First-principles data

Within OFR2, tetragonal Sr3Mg2Cd2La in I4mm (remark: doubtful: it includes the strain energy of another functional's geometry) is found to have an enthalpy of formation of -0.18 eV per atom. Within DFT-r2SCAN, monoclinic Sr3Au2Sn3Pb in Cm (remark: doubtful: this method may have relaxed the cell to another structure than the given one) is found to have a bulk modulus K of 45 GPa. Within DFT-HSE06, tetragonal MgAg2SiS4 in I-42m is found to have an a-axis length of 5.479 Å, a lattice constant c of 11.66 Å, a crystal density of 3.761 g/cm3, an average nearest-neighbor distance ⟨d_NN⟩ of 2.286 Å and a minimum distance between any two atoms of 2.137 Å. Within DFT-HSE06, CdSnO3 in R-3c (remark: doubtful: two programs disagree under PBEsol) is found to have a calculated band gap of 2.51 eV. In the lab, CdSnO3 (Pnma) shows a band gap of 3.0 eV (powder). A (10-10) slab of trigonal Sc3Ir2Co in P-3m1 (7.7 Å film) was studied in MACE-MPA-0 (machine-learned potential), where its specific surface energy equals 1.81 J m-2. Within PET-OMat-S+D3(BJ) (machine-learned potential), a Bi atom occupying an As lattice site in beta-As2Te3 in R-3m (1 in 14) is found to have a substitution energy E_sub of -0.22 eV. Within DFT-HSE06, the (100) surface of Ba2YO3F in P4/nmm (4.3 Å film) is found to have an ionisation energy of 4.66 eV. A (100) slab of tetragonal In5N2P2Sb in I-4m2 (5.9 Å film) was studied in PET-OMAD-S (machine-learned potential), where its specific surface energy equals 0.68 J m-2. Au substituting for Cu in CuFeCoGe2 in P2/c (1 in 6) was studied in GAM (remark: doubtful: it includes the strain energy of another functional's geometry), where its substitution energy E_sub equals 0.74 eV. Within DFT-HSE06, rhombohedral LiFeHf2O6 in R3 is found to have an elastic stiffness coefficient c44 of 59.40 GPa, a maximum site-projected spin moment of 4.193 μB, a ν_VRH of 0.294, a polycrystalline longitudinal sound velocity of 5.666 km/s, a transverse wave speed c_T in a polycrystalline solid of 3.061 km/s and a Debye temperature from elastic wave velocities of 452.2 K. monoclinic ordered Zr0.5Ti0.5Se2 in P2/m was studied in vdW-DF-C09, where its density of electronic states g(E) within roughly 0.4 eV on either side of the Fermi level equals 0.266 states/eV per atom. orthorhombic Nb2SnPb3 in Fdd2 was studied in optB88-vdW (remark: doubtful: it includes the strain energy of another functional's geometry), where its ΔH_mix relative to NbSn2 (Fddd) and NbPb2 (Fddd) equals 7.357 meV atom⁻¹. Within DFT-r2SCAN, a (100) slab of tetragonal LaPdMnGe2 in I-4m2 (8.5 Å film) is found to have a net magnetic moment μ of 0.81 μB/atom. A (001) slab of tetragonal AlSb in P4_2/mnm (10.9 Å film) was studied in r2SCAN+D3(BJ), where its E_vac − E_CBM equals 4.03 eV. As measured, AlSb (zincblende, F-43m) has an electron affinity of 3.65 eV. A (110) slab of tetragonal Hf2Ru in P4/mmm (6.8 Å film) was studied in PET-MAD-S 1.6 (machine-learned potential), where its specific surface energy equals 2.25 J m-2. An isolated sheet of GaVCGe was studied in DFT-r2SCAN, where its density of electronic states g(E) within roughly 0.4 eV on either side of the Fermi level equals 0.535 states/eV per atom. Within MACE-MPA-0 (machine-learned potential), triclinic TaNb3Sn2O12 in P1 is found to have a Voigt–Reuss–Hill shear modulus of 41.94 GPa, a VRH Young's modulus of 108.7 GPa, a highest Γ-point phonon frequency of the simulation cell of 830.4 cm⁻¹, a ΔH_mix relative to Ta2SnO6 (C2/c) and Nb2SnO6 (C2/c) of 0.320 meV atom⁻¹, a ν_VRH of 0.295 and a polycrystalline longitudinal sound velocity of 4.899 km/s. A film with its surfaces parallel to the (001) planes of TiPSe (about 12 Å thick (on the ordered crystal's own axes), with Te for the outermost Se) was studied in DFT-HSE06, where its calculated band gap equals 0.00 eV. A neutral Ni vacancy defect (site 2 of 3) in orthorhombic Fe4PtNi3 in Pmma (32-atom cell) was studied in DFT-PBEsol, where its average outward relaxation of the first-neighbor shell around the defect equals -0.010 Å and its maximum host-atom displacement Δr_max equals 0.044 Å. A (0001) slab of hexagonal Ca3Sn in P6_3/mmc (11.1 Å film) was studied in DFT-HSE06, where its calculated band gap equals 0.00 eV. monoclinic LaYBiSc3O9 in Cm was studied in DFT (LDA) (remark: doubtful), where its average electron effective mass equals 1.79 mₑ. A (110) slab of tetragonal MgTaNi2 in P4/mmm (4.3 Å film) was studied in SG4, where its E_vac − E_F equals 4.10 eV. A (10-10) slab of trigonal NbMo2 in P-3m1 (7.8 Å film) was studied in DFT-PBEsol, where its E_vac − E_F equals 4.03 eV. A neutral Ga vacancy in VMnGa in I4mm (27-atom cell) was studied in DFT-HSE06, where its density of electronic states g(E) within roughly 0.4 eV on either side of the Fermi level equals 0.489 states/eV per atom. Within DFT-r2SCAN, tetragonal Y2AuSi2 in P4/mbm is found to have an enthalpy of formation of -0.86 eV per atom. Within DFT-PBEsol, a (010) slab of monoclinic Bi3AsTe3 in P2_1/m (6.5 Å film) is found to have an E_vac − E_F of 4.01 eV. A W atom occupying a Rh lattice site in L12 TaRh3 (1 in 24) was studied in DFT-PBEsol, where its density of electronic states g(E) within roughly 0.4 eV on either side of the Fermi level equals 0.609 states/eV per atom. A (001) slab of monoclinic Y4CuIn in P2_1/m (8.4 Å film) was studied in HISS, where its density of electronic states g(E) within roughly 0.2 eV on either side of the Fermi level equals 0.509 states/eV per atom. A (010) slab of monoclinic Mg3HfTi2N6 in C2/m (9.2 Å film) was studied in HSEsol, where its E_vac − E_CBM equals 2.96 eV. Within DFT-HSE06, orthorhombic Ba2Mg2AsPO in Cmcm is found to have an enthalpy of formation of -1.53 eV per atom. Within DFT (LDA), a neutral S-on-Te antisite (site 1 of 3) in WMo3S2Te6 in Pmm2 (24-atom cell, from the pure elements) (remark: doubtful: it includes the strain energy of another functional's geometry) is found to have a defect formation enthalpy ΔH_f of -1.01 eV. monoclinic ordered In0.6Al0.4P in Cm was studied in r2SCAN+D4, where its enthalpy of formation equals -0.51 eV per atom.